When antifluorite dimagnesium silicide (-2.25% biaxial strain in the (001) plane) is calculated with SevenNet-l3i5 (machine-learned potential), the volume is 20.9 Å³/atom. Experiment gives unstrained Mg2Si (Fm-3m) a volume of 21.34 Å³/atom (diffraction). We ran r2SCAN meta-GGA on β-MoB2 in R-3m (+1% biaxial strain in the (0001) plane) and found that its volume is 9.3 Å³/atom. Measurements on unstrained MoB2 (P6/mmm) find a volume of 8.27 Å³/atom (diffraction). When WTaCuAl5 in P4/mmm is calculated with DFT (PBE), the volume is 15.3 Å³/atom. When cubic zinc monoselenide (+1% uniaxial strain along [001]) is calculated with Stillinger-Weber (force field), the volume is 22.8 Å³/atom. Experiment gives unstrained ZnSe (F-43m) a volume of 22.76 Å³/atom (diffraction). We ran DFT (PBE) on TiRuAgAl in I-4m2, No. 119 and found that its volume is 15.4 Å³/atom. When half-Heusler NbFeBi in F-43m, No. 216 is calculated with PET-OMAD-S (machine-learned potential), the volume is 18.1 Å³/atom. When ordered Ga0.5Al0.5P in P3m1, No. 156 (+2% uniaxial strain along [0001]) is calculated with DFT (PBEsol), the volume is 20.5 Å³/atom. We ran AM05 on zinc-blende gallium monophosphide in F-43m, No. 216 (+1.6% biaxial strain in the (001) plane) and found that its volume is 20.5 Å³/atom. Measurements on unstrained GaP (F-43m) find a volume of 20.24 Å³/atom (diffraction). We ran DFT-LDA on rock-salt strontium monosulfide in Fm-3m, No. 225 and found that its volume is 26.0 Å³/atom. Experimentally, it has a volume of 27.26 Å³/atom (diffraction). We ran r2SCAN meta-GGA on rock-salt CsF in Fm-3m (at 2 GPa) and found that its volume is 25.5 Å³/atom. Measurements on CsF (Fm-3m) at ambient pressure find a volume of 27.11 Å³/atom (diffraction). We ran PET-OMAD-S (machine-learned potential) on ordered Mg0.5Zn0.5Se in P-4m2, No. 115 and found that its volume is 24.2 Å³/atom. When Al2Pt in I4/mmm, No. 139 is calculated with DFT (PBEsol), the volume is 14.9 Å³/atom. In experiments on Al2Pt (Fm-3m), the volume is 17.20 Å³/atom (diffraction).